Computed values

MACE-MPA-0 (machine-learned potential) run on Al₂AgNiRu [I4mm, tetragonal] finished: lowest zone-center optical phonon frequency (negative if imaginary) = 100.2 cm^-1
EAM (force field) run on Co₃Fe [Pm-3m, cubic] finished: longitudinal acoustic velocity (polycrystalline average) = 5.157 km s⁻¹, polycrystalline transverse sound velocity = 2.425 km s⁻¹, Debye temperature derived from elastic moduli = 362.5 K
PBE run on SnPbAu₄P₄ [Amm2, orthorhombic] finished: ρ = 9.614 g/cm^3, mean nearest-neighbor separation = 2.411 Å, unit cell dimension a = 11.32 Å, unit-cell parameter b = 3.283 Å, unit-cell parameter c = 11.51 Å, average Sn-site bond length (first coordination sphere) = 2.866 Å
PBEsol+U run on SnTiPb₂O₆ [Amm2, orthorhombic], [001], [010] shear strain component = +4.5% (remark: doubtful) finished: hole effective mass (harmonic mean over directions) = 0.724 m₀
PBE run on Co₃Ti₃Ge₂Si [P-6, hexagonal], (0001) in-plane biaxial strain of +2% finished: DOS within ~0.2 eV of E_F = 0.919 states/eV per atom, E_strain = 8.402 meV atom⁻¹, avg. in-plane stress (+ = tension) = 4.455 GPa
MACE-MPA-0 (machine-learned potential) run on PtNiGe2 [P21/m] finished: cell volume per atom = 15.4 Å^3/atom
SevenNet-0 (machine-learned potential) run on TiPdZn2 [P4/mmm] (remark: doubtful: it relaxed to a cell whose proportions differ from the given one's by over 8%) finished: ΔE_f = -0.42 eV atom⁻¹
MACE-MPA-0 (machine-learned potential) run on CuScS₂ [P3m1, trigonal] finished: cell volume per atom = 18.4 Å^3/atom [measured: volume 18.40 Å³/atom (diffraction)]
PBEsol run on Al₂NiCo [P4/mmm, tetragonal] (remark: doubtful: it includes the strain energy of another functional's geometry) finished: ΔE_f = -0.64 eV atom⁻¹
WC run on rutile VO₂ [P4₂/mnm, tetragonal], +2.4% biaxial strain parallel to (001), zero out-of-plane strain finished: DOS within ~0.2 eV of E_F = 0.559 states/eV per atom, spin polarization ratio near the Fermi energy = 98.12 %, highest spin moment of any atom = 1.056 Bohr magnetons
WC run on W₂InCuO₈ [P2, monoclinic] (remark: doubtful) finished: hole effective mass (harmonic mean over directions) = 2.859 m₀
r2SCAN run on spinel Fe₂CoO₄ [Fd-3m, cubic] (remark: doubtful) finished: DOS within ~0.4 eV of E_F = 0.402 states/eV per atom
SevenNet-0 (machine-learned potential) run on BiSbO4 [P21/c] finished: ΔE_f = -1.33 eV atom⁻¹
PBE run on GaSc₂YN₄ [P4/mmm, tetragonal], (001) in-plane biaxial strain of -1.5% finished: E_strain = 5.656 meV atom⁻¹, avg. in-plane stress (+ = tension) = -5.031 GPa
LDA run on Pb₂Si [Imm2, orthorhombic] finished: DOS within ~0.2 eV of E_F = 0.203 states/eV per atom
PET-MAD-S 1.6 (machine-learned potential) run on PtPI, two-dimensional (2D) nanosheet, in-plane ε_xx = ε_yy = +1% finished: E_strain = 1.991 meV atom⁻¹, mean in-plane 2D stress (positive = tensile) = 0.826 N/m